KAlF4(100) surface (No. 119), 18.3 Å film; SevenNet-l3i5+D3(BJ) (machine-learned potential); specific surface energy 0.30 J m-2
orthorhombic NiGe(100) surface (No. 62), 5.3 Å film; DFT-PBEsol; avg. NN distance r_NN 2.327 Å; z_max − z_min of the slab's atomic positions 4.723 Å; smallest interatomic separation 2.294 Å
Pb2Si2GeC3 (Fmm2); DFT-PBEsol; electronic DOS in a window of about ±0.4 eV centered on the Fermi energy 0.295 states/eV per atom
CdSnF6 (No. 148), Bi replacing Sn (Bi_Sn), under +3% of biaxial strain in the (0001) plane, 1 in 4; DFT-PBE; theoretical width of the largest electronic gap close to E_F 2.519 eV; theoretical electronic gap between occupied and empty levels 0.264 eV
CoNb3S6 (No. 182); LAK (remark: doubtful: it includes the strain energy of another functional's geometry); heat of formation -1.10 eV/atom
TiSi (No. 62), Zn replacing Si (Zn_Si), under +2.4% of biaxial strain in the (100) plane, 12.5% Zn; DFT-PBE; electronic DOS in a window of about ±0.4 eV centered on the Fermi energy 0.537 states/eV per atom
Mn3Co3Pt2 (No. 99); DFT-PBE (remark: not the ground state); electronic DOS in a window of about ±0.4 eV centered on the Fermi energy 1.074 states/eV per atom; spin polarization P close to the Fermi level -28.45 %; largest atomic spin magnetic moment 3.473 μB
HfO2(010) surface (No. 29), 10.1 Å film; DFT (LDA); ionisation energy 7.40 eV
W2As3 (No. 12), neutral W vacancy (V_W) (6-fold site), 30-atom cell; DFT-PBEsol; electronic DOS in a window of about ±0.4 eV centered on the Fermi energy 0.408 states/eV per atom
SnC (P3m1), (11-20) surface, 5.4 Å film; DFT-PBE; theoretical VBM–CBM gap 0.00 eV
La2ScInO6 (P21/c), (010) surface, 11.5 Å film; SevenNet-0 (machine-learned potential); specific surface energy 1.00 J m-2
LaPd2Zn (No. 194); DFT-PBEsol; lowest zone-center optical phonon frequency (negative if imaginary) 46.66 cm-1
LaGa2(10-11) surface (No. 191), 5.7 Å film; DFT (LDA) (remark: doubtful); electronic DOS in a window of about ±0.2 eV centered on the Fermi energy 0.321 states/eV per atom
tetragonal LaOCl(100) surface (No. 129), 10.2 Å film; DFT-PBE (remark: doubtful: it includes the strain energy of another functional's geometry); specific surface energy 0.74 J m-2
K2AgAuO4 (No. 2); WC (remark: doubtful: it includes the strain energy of another functional's geometry); mixing energy relative to KAgO2 and KAuO2 in the P21/c structure -2.987 meV atom⁻¹
PdSeS(010) surface (No. 19), 8.6 Å film; DFT-PBEsol; E_vac − E_CBM 4.69 eV
Ti4Nb2C3N3 (No. 6); PET-OMAD-S (machine-learned potential); isotropic shear modulus μ (Hill approximation) 163.5 GPa; E_VRH 405.6 GPa; Poisson's ratio from the Hill-averaged bulk and shear moduli 0.241
ZrTiSe4 (P2/m), neutral Zr-on-Ti antisite, 24-atom cell, from the pure elements; PBE+D3(BJ); formation energy -0.67 eV
MoP(11-20) surface (No. 187), 14.6 Å film; RPBE; vacuum work function 4.25 eV
KScSTe (R3m), (11-20) surface, 4.1 Å film; DFT-PBEsol; ionisation energy 5.08 eV
VGe3 (No. 223), neutral vanadium vacancy (Vac_V), 32-atom cell, V-rich; DFT-PBE; formation energy 0.77 eV
CoNiSi4 (P4/mmm), Ge substituting for Si, 12.5% Ge; DFT-PBEsol; cell length a 3.793 Å; cell length c 5.389 Å; average nearest-neighbor distance at the 10-coordinate dopant site 2.558 Å; relative variation of the volume per atom 2.135 %
InGaSSe (No. 160), Zn replacing In (Zn_In), 1 in 7; PBE+D3(BJ); substitution energy E_sub 0.52 eV
MgV2O6 (C2/m); DFT-PBEsol; cell volume per atom 13.2 Å3/atom [measured: volume = 11.28 Å³/atom (diffraction)]